r²SCAN gives AlB2-type MgB2 (#191) (-1.5% uniaxial strain along [11-20], other dimensions held) an electron-phonon coupling constant λ of 0.661 and an electrons' mean free path at 300 K of 19.14 nm. Experiment gives unstrained MgB2 (P6/mmm) an electron–phonon coupling constant of 0.89 (polycrystal, 87.7% dense, by McMillan's formula, McMillan formula with Tc = 39 K).
PET-OMAD-S+D3(BJ) (machine-learned potential) predicts that GeSiC2 (#160) (+3% biaxial strain in the (0001) plane) has a volume of 12 Å³ per atom.
PET-OMAD-S (machine-learned potential) predicts that beta-cristobalite SiO2 (I-42d) (-1.5% biaxial strain in the (001) plane) has an energy relative to the unstrained cell of 0.844 meV/atom and a mean in-plane stress, positive in tension of -0.591 GPa.
WC predicts that perovskite KMgF3 has a calculated band gap of 7.1 eV.
PBE gives Hf2CSn (#194) (on the lattice of Nb2CSn) a density of states within about 0.2 eV of the Fermi level of 0.318 states/eV per atom.
PBEsol predicts that galena (PbS) has a calculated smallest direct gap of 0.194 eV. In the lab, PbS (Fm-3m) shows a smallest direct gap of 0.41 eV (rocksalt, 300 K).
LAK gives zinc-blende AlAs (F-43m) (+0.75% uniaxial strain along [111]) an energy relative to the unstrained cell of 0.585 meV/atom and a uniaxial stress, positive in tension of 1.077 GPa.
PET-OMAD-S (machine-learned potential) predicts that B20 PtAl has a formation energy of -1.0 eV per atom. Measurements on PtAl (P213) find a formation enthalpy of -199.9 kJ/mol (quoted from the de Boer and Pretorius compilations).
PBEsol predicts that Al3P2N (#156) (remark: doubtful: the gap is so narrow that the bands may be crossed or inverted) has a calculated smallest direct gap of 0.024 eV.
HSE06 predicts that marcasite-type FeSe2 (#58) (at 4 GPa) has a calculated band gap of 1.5 eV. As measured, FeSe2 (Pnnm) at ambient pressure has a band gap of 0.9 eV.
PBEsol predicts that GaBPSb (#156) (+1% biaxial strain in the (0001) plane) (remark: without LO-TO splitting) has a highest zone-center phonon of 662 cm⁻¹.
PBEsol gives Ta3WC2 (P3m1) a lowest optical phonon at the zone centre (negative if imaginary) of 73.60 cm⁻¹, a resistivity from phonons at 300 K (in the basal plane) of 16.66 μΩ cm, a resistivity from phonons at 300 K (along c) of 13.88 μΩ cm, an electron-phonon coupling constant λ of 0.308 and an electrons' mean free path at 300 K of 10.71 nm.
PBE gives AlB2N2P (#156) (-0.75% biaxial strain in the (0001) plane) a volume of 10 Å³ per atom.
PET-OMAD-S+D3(BJ) (machine-learned potential) predicts that villiaumite (NaF) (-1% uniaxial strain along [111]) has an energy relative to the unstrained cell of 0.254 meV/atom and a uniaxial stress, positive in tension of -0.695 GPa.
PET-OMAD-S (machine-learned potential) gives 6H-SiC (P63mc) (+0.8% uniaxial strain along [0001]) a mean lattice thermal conductivity at 300 K of 343.4 W/(m K), a lattice thermal conductivity across the c axis at 300 K of 386.4 W/(m K), a lattice thermal conductivity along the c axis at 300 K of 257.4 W/(m K) and a mean lattice thermal conductivity at 300 K with a single isotope of each element of 386.5 W/(m K). Measurements on unstrained SiC (6H, P63mc) find a thermal conductivity of 4.9 W/(cm K) (300 K), a thermal conductivity of 490 W/(m K) (single crystal, in the basal plane, 300 K, high purity) and a thermal conductivity of 273 W/(m K) (single crystal, along c, 300 K, semi-insulating).
PET-OMat-S (machine-learned potential) predicts that Al3PSb2 (#119) has a formation energy of -0.3 eV per atom.